Simulation summary

KFe(NO₃)(PO₄) (P1̄); HSE; calculated minimum direct band gap: 3.96 eV
donpeacorite (MgMnSi₂O₆); r2SCAN+U shifted to the HSE06 gap; long-wavelength limit of the optical refractive index n∞: 1.68; optical dielectric constant: 2.82; real part of the complex refractive index at 589 nm: 1.69; zero-frequency electronic birefringence Δn(0): 0.003; optical birefringence at 589 nm: 0.003; reciprocal dispersive power: 66 [experiment: MgMnSi2O6 (kanoite, P21/c): refractive index 1.728 (at 589 nm, greatest principal value, natural, Mn1.02Mg0.88Fe0.10)]
La2CuIrO6 (P21/c); r²SCAN; site-resolved magnetic moment (Cu): 0.58 μB; site-resolved magnetic moment (Ir): 0.54 μB [experiment: La2CuIrO6 (triclinic double perovskite, P-1): ordered moment 0.69 μB (for Cu, 1.6 K, neutron powder diffraction), ordered moment 0.45 μB (for Ir, 1.6 K, neutron powder diffraction)]
SnV3S6 (P6322); r²SCAN; N(EF): 0.38 per eV per atom